We ran N12-SX on Cd$_2$Zn$_2$SSe$_3$ in P3m1, trigonal and found that its computed minimum direct band gap is 1.935 eV. When BaMg$_2$O$_3$ in Immm, orthorhombic (at p = 8 GPa) is calculated with PET-OMAD-S (machine-learned potential), the orientation-averaged phonon thermal conductivity at room temperature is 11.77 W m-1 K-1 and the lattice thermal conductivity (κ$_{xx}$ + κ$_{yy}$ + κ$_{zz}$)/3 at room temperature with one isotope per element is 12.04 W m-1 K-1. When Mg$_2$ZnCdTe$_4$ in Pm, monoclinic (biaxial ε$_∥$ = -1.2%, (001) plane) is calculated with PBEsol, the softest optical mode frequency at q = 0 (negative if unstable) is 29.07 1/cm, the mean high-frequency relative permittivity is 6.976 and the orientationally averaged refractive index in the long-wavelength limit is 2.641. We ran rVV10 on NbSSe in P3m1, trigonal (remark: without LO-TO splitting) and found that its highest optical phonon frequency at Γ is 362 1/cm. We ran MACE-MPA-0 (machine-learned potential) on RbScO$_2$ in I-42d, tetragonal and found that its elastic modulus C$_{44}$ is 22.24 GPa, its ν (Hill average) is 0.358, its longitudinal acoustic velocity (polycrystalline average) is 4.560 km/s, its S-wave velocity of the polycrystalline material is 2.145 km/s and its Θ$_D$ (elastic) is 266.1 K. We ran PBEsol on PdAuIn$_2$ in Fm-3m, cubic (remark: without LO-TO splitting) and found that its highest optical phonon frequency at Γ is 129 1/cm. We ran AM05 on tI16-B$_2$CO (at p = 2.5 GPa) and found that its mean high-frequency relative permittivity is 5.115, its orientationally averaged refractive index in the long-wavelength limit is 2.262 and its Δn (n$_e$ − n$_o$) is 0.014. We ran TPSSh on FeSi-type RuSi in P213 (+1% uniaxial strain along [110]) and found that its computed minimum direct band gap is 0.740 eV. Experiment gives unstrained RuSi (P213) a band gap of 0.26 eV (electrical transport). When CsLiHgF$_6$ in P3m1, trigonal is calculated with r²SCAN (remark: without LO-TO splitting), the highest optical phonon frequency at Γ is 482 1/cm. We ran PET-OMat-S (machine-learned potential) on K$_3$TaS$_4$ in I-43m, cubic and found that its mean atomic volume is 30.4 Å3/atom. Experimentally, K3TaS4 (Pnma) has a volume of 29.71 Å³/atom (293 K, diffraction). When MoW3 in P4/mmm is calculated with HSE06, the DOS near E$_F$ (about ±0.2 eV) is 0.372 states/eV per atom and the average band velocity magnitude at E$_F$ is 5.676 10⁵ m/s. When SrMg$_2$As$_2$ in I4/mmm, tetragonal is calculated with BEEF-vdW, the elastic modulus C$_{44}$ is -2.81 GPa. We ran BEEF-vdW on Cr$_2$TiNbHf$_2$N$_6$ in C2, monoclinic (remark: doubtful: it includes the strain energy of another functional's geometry) and found that its mixing enthalpy with respect to Imm2 CrTiHfN$_3$ and Imm2 CrNbHfN$_3$ is -1.010 meV atom⁻¹. When SrCo$_2$Ge$_2$ in I4/mmm, tetragonal is calculated with WC, the DOS near E$_F$ (about ±0.2 eV) is 0.466 states/eV per atom. We ran PBEsol on In$_3$P$_2$Sb in I-4m2, tetragonal (at p = 2 GPa) and found that its softest optical mode frequency at q = 0 (negative if unstable) is 36.27 1/cm, its orientation-averaged phonon thermal conductivity at room temperature is 10.47 W m-1 K-1, its lattice thermal conductivity κ$_⊥$ (normal to c) at room temperature is 12.30 W m-1 K-1 and its lattice thermal conductivity (κ$_{xx}$ + κ$_{yy}$ + κ$_{zz}$)/3 at room temperature with one isotope per element is 10.50 W m-1 K-1. When CuPb$_2$As$_3$ in Cc, monoclinic is calculated with HISS, the mean atomic volume is 26.8 Å3/atom. When Li$_5$PS in P4/mmm, tetragonal (-0.8% [001] uniaxial strain) is calculated with rev-vdW-DF2, the mean atomic volume is 14.1 Å3/atom. When Ba$_3$SiO in Imma, orthorhombic is calculated with rMGGAC, the conduction-band effective mass is 0.24 mₑ. When Li$_2$HgSnSeTe$_3$ in Cm, monoclinic is calculated with HSE06, the a-axis length is 8.788 Å, the b lattice parameter is 8.955 Å, the c is 7.658 Å, the theoretical density is 5.317 g/cm3, the mean nearest-neighbor separation is 2.641 Å and the conventional unit-cell parameter β is 124.5 degrees. When InScGaAl$_2$N$_5$ in Cm, monoclinic is calculated with r²SCAN, the softest optical mode frequency at q = 0 (negative if unstable) is 104.8 1/cm, the mean high-frequency relative permittivity is 5.488 and the orientationally averaged refractive index in the long-wavelength limit is 2.343. When Sr$_2$GeTe$_2$F$_2$ in P-4m2, tetragonal is calculated with r²SCAN, the heat of formation is -2.32 eV per atom. When CaPdAg$_4$ in F-43m, cubic (biaxial ε$_∥$ = +1%, (111) plane) is calculated with LDA, the DOS near E$_F$ (about ±0.2 eV) is 0.250 states/eV per atom, the strain energy is 0.833 meV atom⁻¹ and the mean in-plane stress σ$_∥$ (positive = tensile) is 1.741 GPa. We ran r²SCAN on La$_6$As$_2$SbBi$_2$P in C2/m, monoclinic and found that its mean atomic volume is 32.6 Å3/atom. When CsKNb$_2$O$_6$ in R3m, rhombohedral is calculated with r²SCAN+D3(BJ)-ATM, the total (electronic + ionic) dielectric constant is 17.7.